Calculated properties

[r2SCAN meta-GGA] Ga2 O4 Pb1 (Ama2): mean atomic volume = 15.2 Å³ per atom; vs measured: volume 15.07 Å³/atom (diffraction)
[r2SCAN meta-GGA] Al3 Fe3 Mn2 (Immm): mean atomic volume = 13.1 Å³ per atom
[r2SCAN meta-GGA] Y2ZrN3 (P-3m1): mean atomic volume = 13.6 Å³ per atom
[r2SCAN meta-GGA] N3 O1 Ti8 (C2/m): mean atomic volume = 12.3 Å³ per atom
[r2SCAN meta-GGA] Ca1 Mo1 N3 (C2/m): mean atomic volume = 14.0 Å³ per atom
[r2SCAN meta-GGA] AgAlTe2 (I-42d): mean atomic volume = 30.7 Å³ per atom; vs measured: volume 29.31 Å³/atom (diffraction)
[r2SCAN meta-GGA] palmierite-type Ba3Nb2O8: mean atomic volume = 17.4 Å³ per atom; vs measured: volume 17.29 Å³/atom (diffraction)
[r2SCAN meta-GGA] Al4 In2 O9 (P-3c1): mean atomic volume = 9.8 Å³ per atom
[r2SCAN meta-GGA] ordered In0.5Ga1.5O3 (P-1): mean atomic volume = 11.4 Å³ per atom
[r2SCAN meta-GGA] Ga2 Mg1 Zr1 (P4/mmm): mean atomic volume = 17.8 Å³ per atom
[r2SCAN meta-GGA] xenotime-type scandium phosphate: mean atomic volume = 10.5 Å³ per atom; vs measured: volume 10.43 Å³/atom (diffraction)
[r2SCAN meta-GGA] Cu1 Sc1 Se2 (C2/m): mean atomic volume = 20.8 Å³ per atom